Formula	Symmetry	Case	Method	Remark	Result	expt.
MnNiF4	Cmmm	-2.4% uniaxial strain along [100], other dimensions held	PBEsol	-	magnetic moment per atom 0.50 μ_B/atom	-
CuCoPtNi	Pmmm, #47	+0.75% equibiaxial strain in (100)	LDA	-	N(EF) 1.447 states/eV per atom; average electron speed at the Fermi level 2.458 10⁵ m/s; spin polarization near EF -62.58 %; maximum site-projected spin moment 1.651 μB; strain-induced change in total energy 1.014 meV per atom; average in-plane stress (tensile positive) 1.812 GPa	-
CoPdNi	P3m1, #156	-	optB88-vdW	-	magnetic moment per atom 0.91 μ_B/atom	-
Sr2FeSnO6	P4/mmm, #123	-	PBEsol	-	theoretical bandgap 0.00 eV	-
HfSiC2	R3m	+0.75% biaxial strain in the (0001) plane	PBE	-	unit cell dimension a 3.335 Å; unit-cell edge length c 16.73 Å; crystal density 7.132 g/cm^3; average nearest-neighbour interatomic distance 1.980 Å; shortest center-to-vertex distance in the Hf coordination polyhedron 2.114 Å; longest Hf–X distance (X = first-shell neighbor) 2.221 Å	-
Pb3Se2Te	P-3m1, #164	-0.75% equibiaxial strain in (0001)	PW91	-	volume 31.4 Å3/atom	-
Co3Al4	C2/m, #12	-	PBEsol	-	volume 13.8 Å3/atom	-
MgSnAl4O8	C2/m, #12	-	SevenNet-l3i5 (machine-learned potential)	-	lowest optical phonon frequency at Γ (imaginary shown as negative) -117.5 cm^-1	-
Li3TlTe3	Pm-3m	+1% biaxial strain in the (111) plane	PBE	-	theoretical bandgap 0.00 eV	-
InTe	I4/mcm	-	PBEsol	without LO-TO splitting	highest Γ-point phonon frequency 184 cm^-1	-
Mn2NH	R-3m, #166	-	PBEsol	-	volume 7.4 Å3/atom	-
In3Ga5TeSe7	Cm, #8	+1.6% equibiaxial strain in (100)	PBE+D3(BJ)	-	unit cell dimension a 33.12 Å; length of lattice vector b 3.963 Å; unit-cell edge length c 6.871 Å; crystal density 5.169 g/cm^3; average nearest-neighbour interatomic distance 2.532 Å; shortest center-to-vertex distance in the Te coordination polyhedron 2.649 Å	-
BaO2 (barium peroxide)	I4_1/amd, #141	-	PBE	-	volume 25.4 Å3/atom	BaO2 (I4/mmm): volume 16.52 Å³/atom (diffraction)
Pt3NiSi4	Pm, #6	+1% equibiaxial strain in (010)	PET-OMat-S (machine-learned potential)	-	strain-induced change in total energy 1.626 meV per atom; average in-plane stress (tensile positive) 1.765 GPa	-
Ca3GeAs	Pm-3m, #221	-	PBEsol	-	electronic density of states near the Fermi level (within about 0.2 eV) 0.924 states/eV per atom	-
ThPb3	Pm-3m, #221	-	PBEsol	-	vL (polycrystal) 2.803 km/s; transverse elastic wave velocity in the polycrystal 1.364 km/s; ΘD (elastic) 149.7 K	-
Sn2SeS3	-	freestanding sheet, +1.5% in-plane biaxial strain	PBE	-	strain-induced change in total energy 4.533 meV per atom; average in-plane stress (tensile positive) 1.152 N/m	-
TaAg3	Pm-3m	-1.5% uniaxial strain along [111]	PBE	-	volume 18.0 Å3/atom	-
Al2SiO5	C2/c, #15	-	PBE+D3	doubtful: it includes the strain energy of another functional's geometry	relative energy E_rel (reference: P-1 structure) 65.75 meV per atom	-
SnSiO4	Cmmm, #65	-	r2SCAN+D3(BJ)-ATM	-	bulk modulus 263 GPa	-
Sc3AuN	Pm-3m, #221	-	LDA	without LO-TO splitting	highest Γ-point phonon frequency 490 cm^-1	-
spinel sodium tungstate	-	-	LDA	-	harmonic average of the effective mass of holes over crystal directions 4.254 m_0	-
InGa2YN4	P-42m, #111	-	PBEsol	-	static dielectric constant κ 12.8	-
ScAlN2	Pmmn	-	PET-MAD-S 1.6 (machine-learned potential)	-	formation energy per atom -1.78 eV/atom	-